Q: What does DFT-r2SCAN give for tetragonal VAu<sub>15</sub>Cu<sub>16</sub> (I4/mmm, No. 139)?
A: The a-axis lattice constant is 8.112 Å and the c-axis length is 14.07 Å.

Task: estimate the DFT-r2SCAN result for Fe<sub>Ni</sub> in tetragonal SrNiGe<sub>3</sub> (I4mm, No. 107) (substituted fraction x = 1/5).
Answer: a-axis lattice constant 4.362 Å, c-axis length 9.982 Å, avg. dopant–NN distance (5 neighbors) 2.336 Å and relative change in volume per atom -0.025 %

Q: What does r2SCAN+rVV10 give for Mo2CrS2Se4 (P3m1) (remark: not the ground state; doubtful)?
A: The a-axis lattice constant is 3.224 Å and the c-axis length is 19.72 Å.

Q: What does DFT-r2SCAN give for Br<sub>S</sub> (site 3 of 3) in monoclinic CdHg<sub>2</sub>S<sub>3</sub> (Cc, No. 9) (substituted fraction x = 1/18)?
A: The a-axis lattice constant is 7.293 Å, the unit-cell parameter b is 12.62 Å, the c-axis length is 7.320 Å, the avg. dopant–NN distance (4 neighbors) is 2.961 Å and the relative change in volume per atom is 2.332 %.

Q: What does r2SCAN+D3(BJ) give for Cu2As2ClF9 (P1) (close pair) (remark: not the ground state)?
A: The a-axis lattice constant is 7.358 Å, the unit-cell parameter b is 8.204 Å, the c-axis length is 8.046 Å and the minimum Cl–Cl separation is 3.079 Å.

Q: What does DFT-r2SCAN give for Hf<sub>Y</sub> in tetragonal double perovskite Ba<sub>2</sub>YTaO<sub>6</sub> (substituted fraction x = 1/4)?
A: The a-axis lattice constant is 5.938 Å, the c-axis length is 8.429 Å, the avg. dopant–NN distance (6 neighbors) is 2.119 Å and the relative change in volume per atom is -1.514 %.

Task: estimate the HSE06+D3 result for HfZr3Se8 (R-3m).
Answer: a-axis lattice constant 7.535 Å, c-axis length 19.46 Å, density 5.643 g/cm3, mean distance to the closest neighbouring atom 2.670 Å and mean layer spacing 6.488 Å

Task: estimate the DFT-r2SCAN result for orthorhombic TaMoSi (Pnma, No. 62).
Answer: a-axis lattice constant 6.798 Å, unit-cell parameter b 3.367 Å, c-axis length 8.057 Å, density 10.98 g/cm3, mean distance to the closest neighbouring atom 2.516 Å and smallest interatomic separation 2.462 Å

Q: What does DFT-HSE06 give for monoclinic Zn<sub>6</sub>S<sub>4</sub>SeTe (Cm, No. 8)?
A: The a-axis lattice constant is 13.12 Å, the unit-cell parameter b is 3.959 Å and the c-axis length is 11.16 Å.

Task: estimate the DFT-r2SCAN result for tetragonal Cu<sub>14</sub>ZnIn (P4/mmm, No. 123).
Answer: a-axis lattice constant 5.183 Å and c-axis length 7.252 Å

Task: estimate the DFT-PBEsol result for monoclinic Au<sub>2</sub>HgSiSSe<sub>3</sub> (Cm, No. 8).
Answer: a-axis lattice constant 8.561 Å, unit-cell parameter b 8.033 Å, c-axis length 6.890 Å, density 7.862 g/cm3, mean distance to the closest neighbouring atom 2.325 Å and conventional unit cell angle β 127.4 deg

Task: estimate the DFT-r2SCAN result for BaRhAl6 (P4/mmm).
Answer: a-axis lattice constant 4.365 Å and c-axis length 8.597 Å

Q: What does DFT-r2SCAN give for trigonal Ba<sub>2</sub>Pt<sub>3</sub>Zn<sub>6</sub> (P31m, No. 157)?
A: The a-axis lattice constant is 7.883 Å and the c-axis length is 4.284 Å.

Q: What does DFT-HSE06 give for tetragonal zircon BiVO<sub>4</sub>?
A: The a-axis lattice constant is 7.309 Å, the c-axis length is 6.419 Å, the density is 6.275 g/cm3, the mean distance to the closest neighbouring atom is 1.820 Å and the mean nearest-neighbour (NN) distance of bismuth for a coordination number of 8 is 2.448 Å.
As measured, it has a = 7.307, c = 6.466 Å and a density of 6.25 g/cm³ (dreyerite, X-ray).

Q: What does DFT-r2SCAN give for Pb<sub>In</sub> in tetragonal MgRh<sub>3</sub>In<sub>2</sub> (P4/mmm, No. 123) (substituted fraction x = 1/8)?
A: The a-axis lattice constant is 3.191 Å, the c-axis length is 9.472 Å, the avg. dopant–NN distance (14 neighbors) is 2.956 Å and the relative change in volume per atom is 0.959 %.

Q: What does DFT-r2SCAN give for Mo substituting for Ga in zinc-blende GaP (F-43m) (1 in 16)?
A: The a-axis lattice constant is 5.457 Å, the avg. dopant–NN distance (4 neighbors) is 2.351 Å and the relative change in volume per atom is 0.328 %.